Simulation summary

GGA-PBEsol predicts that Ga2VPO8 [P-4] (2 + 2 superlattice) has a V/N of 16.9 Å^3/atom.
r²SCAN gives L12 Pt3Pb [Pm-3m] a V/N of 17.2 Å^3/atom. Measurements on Pt3Pb (Pm-3m) find a volume of 16.71 Å³/atom (diffraction).
r²SCAN gives Y4AlGaSn4 [Pmmm, No. 47] (superlattice period 1 + 1) a V/N of 25.5 Å^3/atom.
r²SCAN gives Mn2FeIr2CoAl2 [P-4m2, No. 115] a V/N of 13.2 Å^3/atom.